Simulation summary

| formula | symmetry | system | functional | remark | highest phonon wavenumber at q = 0 (without LO–TO splitting) [cm⁻¹] | expt. |
|---|---|---|---|---|---|---|
| Ru | - | -0.8% biaxial strain in the (10-10) plane | EAM (force field) | without LO-TO splitting | 306 | - |
| hexagonal Rb3Sb | P63/mmc | -1.5% uniaxial strain along [1-100] | revPBE+D3 | without LO-TO splitting | 90 | - |
| CoNi2Pd | Cmmm | - | EAM (force field) | without LO-TO splitting | 291 | - |
| lithium niobite (LiNbO2) | - | -0.5% biaxial strain in the (0001) plane | MACE-MPA-0 (machine-learned potential) | without LO-TO splitting | 543 | - |
| BaCd | Pm-3m | - | RPBE | without LO-TO splitting | 73 | - |
| ordered Sn0.4Ge0.3Si0.3 | R3m | - | GGA-PBE | without LO-TO splitting | 433 | - |
| CsCl-type CsBr | Pm-3m | at 3 GPa | r²SCAN+D3(BJ) | without LO-TO splitting | 105 | CsBr (Pm-3m) at ambient pressure: highest zone-centre phonon 76.39 cm⁻¹ (measured phonon dispersion) |
| Rb2PdC2 | P-3m1 | +1.5% biaxial strain in the (0001) plane, other dimensions held | GGA-PBE | without LO-TO splitting | 1821 | unstrained Rb2PdC2 (P-3m1): highest zone-centre phonon 1842 cm⁻¹ (powder, Raman) |
| Ga2Al2P3Sb | Pm | - | GGA-PBEsol | without LO-TO splitting | 432 | - |
| YSc6InN8 | C2/m | - | PET-OMat-S (machine-learned potential) | without LO-TO splitting | 616 | - |
| Al2PSb | P3m1 | - | optB88-vdW | without LO-TO splitting | 403 | - |
| ordered W0.5Mo0.5Se2 | - | two-dimensional structure, +2% biaxial strain in its plane | GFN1-xTB (tight binding) | without LO-TO splitting | 300 | - |
| Ga2Al3NAs4 | I-4m2 | - | PET-OMat-S (machine-learned potential) | without LO-TO splitting | 464 | - |
| ZnAl2Se4 | I-4 | - | GGA-PBE | without LO-TO splitting | 361 | - |
| Mg3CTe | Pm-3m | -0.8% biaxial strain in the (001) plane | GGA-PBEsol | without LO-TO splitting | 542 | - |
| ordered In0.5Ga0.5P0.5As0.5 | Pmm2 | +1.5% biaxial strain in the (001) plane | MACE-MPA-0+D3(BJ) (machine-learned potential) | without LO-TO splitting | 314 | - |
| ordered Rb0.5Na0.5O4I | R3m | - | MACE-MPA-0+D3(BJ) (machine-learned potential) | doubtful: it relaxed to a cell whose proportions differ from the given one's by over 8%; without LO-TO splitting | 835 | - |
| CuPt-ordered In0.5Ga0.5Sb | - | +1.5% biaxial strain in the (0001) plane | r2SCAN meta-GGA | without LO-TO splitting | 203 | - |
| δ-WN | P-6m2 | +1.5% uniaxial strain along [11-20] | MACE-MPA-0 (machine-learned potential) | without LO-TO splitting | 569 | - |
| YLuTa2O8 | C2 | - | MACE-MPA-0 (machine-learned potential) | without LO-TO splitting | 789 | - |
| TiW | Cmmm | +2% biaxial strain in the (001) plane | EAM (force field) | without LO-TO splitting | 283 | - |
| Ga3ScO6 | R3 | - | r2SCAN meta-GGA | without LO-TO splitting | 683 | - |
| rock-salt LaS | - | - | MS2 | without LO-TO splitting | 263 | - |
| Li2YInO4 | I-4m2 | - | r2SCAN meta-GGA | without LO-TO splitting | 533 | - |